1. C14N2H6SeS (space group P1), pressure: 1.5 GPa: r2SCAN+D3(BJ) V/N 10.3 Å³ per atom
2. stannite copper zinc silicon sulfide (space group I-42m), biaxial ε_∥ = -0.8%, (110) plane: r²SCAN V/N 17.7 Å³ per atom [experiment: unstrained Cu2ZnSiS4 (Pmn21): volume = 18.26 Å³/atom (296 K, diffraction)]
3. Ge2SeS3 (space group Pmc21): PET-OMat-S (machine-learned potential) V/N 21.2 Å³ per atom
4. intermetallic Ta2W3Mo2 (space group R-3m): PET-OMat-S (machine-learned potential) V/N 16.5 Å³ per atom
5. Ga3In3P2Sb4 (space group Cm): PET-OMAD-S (machine-learned potential) V/N 28.3 Å³ per atom
6. intermetallic RePt3 (space group P63/mmc): HSE V/N 14.9 Å³ per atom
7. Mg2Hg2S3Se (space group R3m): GGA-PBEsol V/N 24.8 Å³ per atom
8. Pd2B (palladium boride) (space group Pnnm), biaxial ε_∥ = +2.25%, (001) plane: r²SCAN V/N 13.0 Å³ per atom [experiment: unstrained Pd2B (Pnnm): volume = 12.47 Å³/atom (diffraction)]
9. MoW2Se3Te3 (space group P3m1): rev-vdW-DF2 V/N 23.0 Å³ per atom
10. Sc2AlSi2 (scandium aluminum silicide) (space group Immm): r²SCAN V/N 17.5 Å³ per atom
11. Ba2InO4 (barium indium oxide) (space group I4/mmm): r²SCAN V/N 16.9 Å³ per atom
12. bismuth(III) telluride (space group P-3m1), biaxial ε_∥ = +2%, (0001) plane: r2SCAN+D3(BJ) V/N 36.4 Å³ per atom [experiment: unstrained Bi2Te3 (R-3m): volume = 33.87 Å³/atom (diffraction)]